Computed values

Q: What does SevenNet-l3i5 (machine-learned potential) give for InGa₂Al₃P₆ (Cm) (remark: without LO-TO splitting)?
A: The maximum zone-center phonon frequency (no LO-TO splitting) is 408 cm⁻¹.

Task: estimate the LDA result for TiSi₃C₄ (P3m1).
Answer: conduction-band effective mass 1.00 m₀

Q: What does PBEsol give for CrMoN2 (P-3m1) (+1% biaxial strain in the (0001) plane)?
A: The DOS within ~0.2 eV of EF is 0.666 states/eV per atom, the average Fermi velocity is 4.384 10⁵ m/s, the elastic strain energy is 3.791 meV/atom and the mean biaxial stress (tension positive) is 6.817 GPa.

Task: estimate the r2SCAN result for β-NiGa.
Answer: DOS within ~0.2 eV of EF 0.409 states/eV per atom and average Fermi velocity 7.290 10⁵ m/s

Task: estimate the HSE06@PBE result for MgZn₂S₃ (P3m1).
Answer: calculated minimum vertical band gap 3.534 eV

Q: What does GW (G₀W₀@PBEsol) give for Li₂HfWO₆ (R3)?
A: The calculated band gap is 4.74 eV.

Task: estimate the PET-OMat-S (machine-learned potential) result for K₂PbZnAs₂ (P-6m2).
Answer: lowest ω_opt(Γ) (< 0 if imaginary) -67.03 cm⁻¹

Task: estimate the rev-vdW-DF2 result for CuFeSeTe (Pmm2) (+1.6% biaxial strain in the (001) plane).
Answer: mean atomic volume 21.9 Å^3/atom

Task: estimate the r²SCAN0 result for Sb₄Al₂P₃As₃ (P3m1) (at a pressure of 4 GPa).
Answer: calculated band gap 0.00 eV

Q: What does PBE give for LiScFe₂O₄ (P4/mmm) (at a pressure of 4 GPa)?
A: The volumetric change is -3.630 %.

Measurements on unstrained TiO2 (rutile, P42/mnm) find a = 4.593 Å and a density of 4.2 g/cm³ (293 K).
Task: estimate the PBE result for rutile TiO₂ (under biaxial strain of +3% in the (001) plane).
Answer: unit-cell edge length a 4.785 Å, cell parameter along the c axis 2.917 Å, mass density 3.970 g/cm^3, average nearest-neighbor distance 1.955 Å, shortest O nearest-neighbour distance 1.955 Å and distance from O to its farthest first-shell neighbor 2.082 Å

Q: What does AM05 give for TiSnS₄ (P3m1) (remark: doubtful)?
A: The hole eff. mass (directional harmonic avg.) is 0.224 m₀.